Computed values

r2SCAN+D3(BJ) gives a neutral vacancy on the S sublattice (site 1 of 2) in Li$_3$BS$_3$ [Pnma] (cell size N$_{atoms}$ = 28) a calculated widest gap near the Fermi level of 2.016 eV and a calculated gap between filled and empty levels of 2.016 eV.

PBE0 predicts that a neutral O interstitial in wurtzite MgTe [P6$_3$mc] (cell size N$_{atoms}$ = 36) has a calculated widest gap near the Fermi level of 3.426 eV and a calculated gap between filled and empty levels of 3.426 eV. When undoped MgTe (β, wurtzite, P63mc) is measured, the band gap is 3.49 eV (direct).

PBEsol predicts that Cu at the Mg position (site 2 of 3) in ZnMg$_5$O$_6$ [C2/m] (20% Cu-doped) has a calculated widest gap near the Fermi level of 1.533 eV and a calculated gap between filled and empty levels of 0.000 eV.

PBE0 predicts that Mg$_2$GeO$_4$ [P$\bar{3}$m1] has a calculated widest gap near the Fermi level of 5.896 eV and a calculated gap between filled and empty levels of 5.896 eV. Experimentally, Mg2GeO4 (spinel, Fd-3m) has an optical gap of 5.1 eV (film, spectroscopic ellipsometry).

r2SCAN+rVV10 gives a neutral vacancy on the Li sublattice in Li$_2$BaGeS$_4$ [I$\bar{4}$2m] (cell size N$_{atoms}$ = 32) a calculated widest gap near the Fermi level of 2.558 eV and a calculated gap between filled and empty levels of 0.000 eV. In the lab, undoped Li2BaGeS4 (I-42m) shows a band gap of 3.66 eV (powder).

HSE06@PBE gives As at the S position in CdMgSSe [R3m] (1 out of 7) a calculated widest gap near the Fermi level of 1.194 eV, a calculated gap between filled and empty levels of 0.808 eV, a net spin moment of the cell of 1 μB and a largest spin moment on one atom of 0.229 μB.

LAK gives neutral interstitial Ge in Ge$_3$N$_4$ [I$\bar{4}$3d] (cell size N$_{atoms}$ = 28) a calculated widest gap near the Fermi level of 0.562 eV and a calculated gap between filled and empty levels of 0.562 eV.

PBE+D3(BJ) predicts that a neutral Li interstitial in MgI2O6 [P3] (27-atom cell) has a calculated widest gap near the Fermi level of 3.083 eV and a calculated gap between filled and empty levels of 0.000 eV.

HSE06 predicts that a neutral Ga vacancy (site 2 of 2) in InGa2Al2As5 [Cm] (30-atom cell) has a calculated widest gap near the Fermi level of 0.533 eV, a calculated gap between filled and empty levels of 0.000 eV, a net spin moment of the cell of 1 μB and a largest spin moment on one atom of 0.174 μB.

HSE06 predicts that In substituting for Si (site 1 of 2) in HfSnSi2O8 [I-4m2] (25% In) has a calculated widest gap near the Fermi level of 3.679 eV, a calculated gap between filled and empty levels of 0.000 eV, a net spin moment of the cell of 1 μB and a largest spin moment on one atom of 0.119 μB.

HSE06 gives VNbLu$_2$O$_8$ [I$\bar{4}$] a calculated widest gap near the Fermi level of 4.327 eV and a calculated gap between filled and empty levels of 4.327 eV.

HSE06 predicts that Ge substituting for In in InAl5N6 [P3m1] (1 in 4) has a calculated widest gap near the Fermi level of 2.914 eV and a calculated gap between filled and empty levels of 0.000 eV.

LDA predicts that In2AlN3 [Cmc21] has a calculated widest gap near the Fermi level of 0.857 eV and a calculated gap between filled and empty levels of 0.857 eV.

vdW-DF-cx gives As substituting for S (next to 1 Hf and 2 Zr) in HfZrS4 [P2/m] (under +2% of biaxial strain in the (100) plane ({0001} on the underlying hexagonal axes), 1 in 16) a calculated widest gap near the Fermi level of 0.410 eV and a calculated gap between filled and empty levels of 0.000 eV.

r2SCAN gives CaPbMo2O8 [I-4] a calculated widest gap near the Fermi level of 3.065 eV and a calculated gap between filled and empty levels of 3.065 eV.

HSE03 predicts that Zn$_3$Hg$_3$SeTe$_5$ [P3m1] has a calculated widest gap near the Fermi level of 0.411 eV and a calculated gap between filled and empty levels of 0.411 eV.

AM05 gives a neutral O vacancy (12-fold site) in LaYO3 [P3m1] (30-atom cell) a calculated widest gap near the Fermi level of 2.778 eV and a calculated gap between filled and empty levels of 0.870 eV.

PBE predicts that AlGa$_2$N$_3$ [Cm] has a calculated widest gap near the Fermi level of 2.375 eV and a calculated gap between filled and empty levels of 2.375 eV. In the lab, AlGa2N3 (alloy, P63mc) shows a band gap of 4.09 eV (film, photoluminescence peak).

RPBE predicts that Al$_2$O$_3$ [R$\bar{3}$] has a calculated widest gap near the Fermi level of 6.173 eV and a calculated gap between filled and empty levels of 6.173 eV. Experiment gives Al2O3 (phase not stated) a band gap of 9.0 eV.

HSE06 predicts that Sb at the Ge position (site 1 of 2) in ZrHfGe$_2$O$_8$ [I$\bar{4}$m2] (1 out of 6) has a calculated widest gap near the Fermi level of 3.178 eV, a calculated gap between filled and empty levels of 0.779 eV, a net spin moment of the cell of 0.998 μB and a largest spin moment on one atom of 0.195 μB.

WC predicts that Sb at the Se position (3-fold site) in a sheet of Bi$_2$Se$_3$ (8.33% Sb-doped) (remark: doubtful: the moment doesn't fit the electron count, so bands are partly filled on this k-mesh) has a calculated widest gap near the Fermi level of 0.647 eV and a calculated gap between filled and empty levels of 0.000 eV.

SCAN predicts that Ta at the W position in MoWS$_2$Se$_2$ [P3m1] (1 out of 4) has a calculated widest gap near the Fermi level of 0.551 eV and a calculated gap between filled and empty levels of 0.000 eV. Measurements on MoWS2Se2 (alloy, P63/mmc) find an optical gap of 1.74 eV (nanostructure, UV-Vis absorbance).

RPBE gives AlInS$_3$ [R32] a calculated widest gap near the Fermi level of 1.176 eV and a calculated gap between filled and empty levels of 1.176 eV.

PBEsol+D3(BJ) gives periclase (MgO) a calculated widest gap near the Fermi level of 4.617 eV and a calculated gap between filled and empty levels of 4.617 eV. Experimentally, it has a band gap of 7.8 eV (rock-salt, approximate).